When La2RuRh3Si4 (space group P-4m2) is calculated with DFT (r2SCAN), the mean atoms-in-molecules (AIM) basin volume for La is 20.3 Å³, the mean atoms-in-molecules (AIM) basin volume for Ru is 19.1 Å³, the mean atoms-in-molecules (AIM) basin volume for Rh is 19.1 Å³ and the mean atoms-in-molecules (AIM) basin volume for Si is 15.0 Å³. We ran DFT (r2SCAN) on hexagonal Ca3AgGa3Si2 (space group P-62m, No. 189) and found that its Ca-3d N(EF) per eV per Ca atom is 0.13, its Ag-4d N(EF) per eV per Ag atom is 0.049, its Ga-4s N(EF) per eV per Ga atom is 0.075, its Ga-4p N(EF) per eV per Ga atom is 0.15 and its Si-3p N(EF) per eV per Si atom is 0.15. When orthorhombic Cs2HgCl (space group Cmcm, No. 63) is calculated with r2SCAN+rVV10, the real part of the dielectric function at 633 nm is 1.1 and the imaginary relative permittivity (2nk) at 633 nm is 2.6. We ran r2SCAN+rVV10 on orthorhombic K2LiLuAs2 (space group Ibam, No. 72) and found that its mean atomic volume is 28 Å3/atom. We ran DFT (r2SCAN) on orthorhombic YRuSi (space group Pnma, No. 62) and found that its L* value is 74, its color coordinate a* is 3, its b* coordinate in CIELAB colour space is 1 and its C* value in CIELAB color space is 3. When tetragonal strontium dioxide (space group I4/mmm, No. 139) is calculated with r2SCAN shifted to the HSE06 gap, the RI at 589 nm (polarization ⊥ c) is 1.71 and the index of refraction along c at a wavelength of 589 nm is 1.88. When monoclinic LiBa4W2N7 (space group P2/c, No. 13) is calculated with DFT (r2SCAN), the electron density-of-states effective mass is 2.2 m0, the 300 K effective density of conduction-band states NC is 8.3e+19 cm⁻³, the gap to the next-higher conduction band is 0.00 eV, the hole mass is 7.8 m0, the mh* (DOS) is 5.7 m0 and the Nv at 300 K is 3.4e+20 cm⁻³. When tetragonal CaMg9Rh2 (space group I41/amd, No. 141) is calculated with DFT (r2SCAN), the ρλ product along the least favorable axis is 24.6 ×10⁻¹⁶ Ω m². When orthorhombic Rb2LiVO4 (space group Cmc21, No. 36) is calculated with GW (G0W0 from r2SCAN), the calculated band gap is 7.0 eV. Experiment gives it a band gap of 3.8 eV (orthorhombic Cmc21, powder, UV-vis-NIR diffuse reflectance). When monoclinic NiSnF4 (space group C2, No. 5) is calculated with r2SCAN+U+rVV10, the per-atom electron population of the occupied F(2p) states is 5.7 and the band center ε_2p − E_VBM of occupied F states is -4.34 eV. We ran r2SCAN+U+rVV10 on CsFe2Cl6 (space group C2) and found that its closest Fe–Cl contact distance is 2.17 Å and its closest Cs–Cl contact distance is 3.39 Å. When cubic ordered Sr0.875Ca0.125 (space group Fm-3m, No. 225) is calculated with DFT (r2SCAN), the real part of the dielectric function at 633 nm is -8.9 and the imaginary relative permittivity (2nk) at 633 nm is 5.8. We ran DFT (r2SCAN) on trigonal PbRhTeO6 (space group P-31c, No. 163) and found that its bulk-to-shear modulus ratio is 2.11, its P-wave velocity VP is 4.72 km/s, its transverse elastic wave velocity vt is 2.55 km/s, its average sound velocity is 2.84 km/s, its Debye temperature θD is 350 K and its glass limit of κ_lat is 0.94 W/m·K. We ran r2SCAN+rVV10 on monoclinic LaBiS3 (space group P21/c, No. 14) and found that its conduction-band effective mass normal to the (001) plane is 1.1 m0, its electron effective mass along [010] is 1.3 m0 and its effective electron mass in the a direction is 1.4 m0. When tetragonal GdNi2Si2 (space group I4/mmm, No. 139) is calculated with DFT (r2SCAN), the per-atom electron population of the occupied Si(3p) states is 3.0 and the occupied Si 3p band centre relative to EF is -3.59 eV. We ran DFT (r2SCAN) on monoclinic ZnMo2O7 (space group P21, No. 4) and found that its effective electron mass at 2° to the a* axis is 7.2 m0, its electron effective mass along [010] is 8.8 m0 and its electron effective mass along a direction 2° from [001] is 32 m0. We ran r2SCAN+U on monoclinic Mn6O5F7 (space group C2, No. 5) and found that its elastic constant C11 is 137 GPa, its elastic constant C12 is 70.6 GPa, its elastic constant C13 is 120 GPa, its elastic constant C22 is 375 GPa, its elastic constant C23 is 75.6 GPa and its elastic constant C33 is 152 GPa. We ran DFT (r2SCAN) on orthorhombic CaYSn2 (space group Amm2, No. 38) and found that its DOS at EF with SOC is 0.61 per eV per atom. We ran DFT (r2SCAN) on the 121Sb Mössbauer spectrum of NaV2SbO8 (space group C2/m) and found that its antimony isomer shift referenced to InSb is 8.76 mm/s, its antimony nuclear quadrupole coupling e²Qq is 0.78 mm/s, its principal component of the electric field gradient at the antimony site is -1.78 ×10²¹ V/m² and its EFG asymmetry parameter η at the Sb site is 0.91. When monoclinic MnTiSe4 (space group P2/m, No. 10) is calculated with r2SCAN+rVV10, the formation energy from the elements is -1.0 eV/atom. When orthorhombic CaTi2O4 (space group Pmmn, No. 59) is calculated with r2SCAN+U, the formation energy from the elements is -3.2 eV/atom. We ran DFT (r2SCAN) on monoclinic BiCuS2 (space group Pm, No. 6) and found that its electron effective mass me* at 7° to [10−1] is 0.30 m0, its electron effective mass me* at 17° to [101] is 0.56 m0 and its electron effective mass along [010] is 0.69 m0. When triclinic PdC6N4H8Cl2 (space group P-1, No. 2) is calculated with r2SCAN+rVV10 shifted to the HSE06 gap, the static index of refraction (electronic only) is 1.81, the ion-clamped dielectric constant is 3.28, the n(589 nm) is 1.85, the birefringence Δn at long wavelengths is 0.370, the birefringence at 589 nm is 0.404 and the reciprocal dispersive power is 30. We ran DFT (r2SCAN) on monoclinic Zr4Zn2S (space group C2/m, No. 12) and found that its density of states at the Fermi energy is 0.87 per eV per atom.